Ta2CN(1 0 0) surface [Imm2, orthorhombic], d_slab = 4.5 Å
functional: r2SCAN+SOC
calculated energy gap: 0.0 eV

1T-SnSe2 [P-3m1], sheet, 5 layers
functional: LDA
calculated energy gap: 0.4 eV
experimental value: bulk SnSe2 (P-3m1): band gap = 1.2 eV (300 K, optical absorption)

GeSiO4(0 0 1) surface [P2_1, monoclinic], d_slab = 21.1 Å
functional: HSE06@PBE
calculated energy gap: 4.8 eV

platinum nickel germanide (PtNiGe2) [Pmn2_1, orthorhombic], (0 1 0) slab, d_slab = 5.6 Å
functional: PW91
calculated energy gap: 0.0 eV

rock-salt magnesium selenide [Fm-3m, cubic]
functional: GW (G₀W₀@PBE)
calculated energy gap: 2.8 eV
experimental value: MgSe (zincblende, F-43m): band gap = 4.0 eV

CdAs [Pbca], (010) surface, 7.8 Å film
functional: HSE06@PBE
calculated energy gap: 1.2 eV

indium aluminum phosphide (InAl4P5) [R3m, rhombohedral]
functional: HSE03
calculated energy gap: 1.6 eV

ditantalum pentoxide(1 1 0) surface [Cmmm, orthorhombic], d_slab = 14.9 Å
functional: GGA-PBEsol
calculated energy gap: 2.3 eV
experimental value: bulk Ta2O5 (phase not stated): band gap = 4.0 eV (approximate)

zirconium titanium germanide (ZrTiGe2) [P-6m2, hexagonal], (11-20) slab, d_slab = 5.9 Å
functional: GGA-PBEsol
calculated energy gap: 0.0 eV

Al2GaP2N(1 0 0) surface [Imm2, orthorhombic], d_slab = 3.6 Å
functional: PBE0@PBE
calculated energy gap: 2.9 eV

CuPt-type GaInP2(11-20) surface, d_slab = 4.1 Å
functional: GGA-PBE
calculated energy gap: 1.9 eV
experimental value: bulk GaInP2 (R3m): band gap = 1.8 eV (spontaneously ordered sample, approximate value)

ScGe2SbS5 [P3m1]
functional: HSE
calculated energy gap: 1.0 eV